DFT results

LDA gives ordered W0.5Mo0.5Se2 in P-3m1, trigonal (at p = 6 GPa) a volume of 18.3 Å³ per atom. PBE gives MgScAlO4 in R3m, rhombohedral (+1% (0001) biaxial strain) a volume of 11.2 Å³ per atom. r2SCAN gives CaZn2Sb2 in P-3m1 (at 1 GPa) a volume of 25.1 Å³ per atom. Measurements on CaZn2Sb2 (P-3m1) at ambient pressure find a volume of 25.50 Å³/atom (diffraction). LDA predicts that In2Al2N3As in Cm, monoclinic has a volume of 14.9 Å³ per atom. PBEsol gives HfTi3O8 in Cmmm (+0.75% uniaxial strain along [010]) a volume of 10.9 Å³ per atom. PBE predicts that WC-type niobium mononitride (at p = 2.5 GPa) has a volume of 10.8 Å³ per atom. Experimentally, NbN (P-6m2) at ambient pressure has a volume of 10.44 Å³/atom (diffraction). PBEsol gives PdNiSi2 in P21/m, monoclinic (-0.5% (001) biaxial strain) a volume of 13.2 Å³ per atom. PBE+U gives La5MnOs3O16 in P-1, triclinic a volume of 13.3 Å³ per atom.